DFT (PBEsol) gives a neutral N vacancy (site 4 of 8) in InGaN2 in P3m1 (48-atom cell) a theoretical widest gap in the density of states around E$_F$ of 0.461 eV and a theoretical electronic gap between occupied and empty levels of 0.000 eV. In experiments on In0.5Ga0.5N (alloy, wurtzite, P63mc), the band gap is 1.75 eV (film, 295 K, optical absorption).
DFT (r2SCAN) gives palladium (Pd) in #225 a free-carrier plasma energy averaged over all directions of 7.286 eV and a (ρλ)_avg over directions of 4.463 10⁻¹⁶ Ω m². Measurements on it find a plasma energy of 5.5 eV.
DFT (PBEsol) gives the (010) surface of TiSi in Cmmm (6.2 Å film) a surface energy per unit area of 1.35 J/m².
DFT (PBEsol) predicts that the (11$\bar{2}$0) facet of Cd$_2$PCl in #156 (8.6 Å film) has a theoretical min. direct gap of 0.879 eV.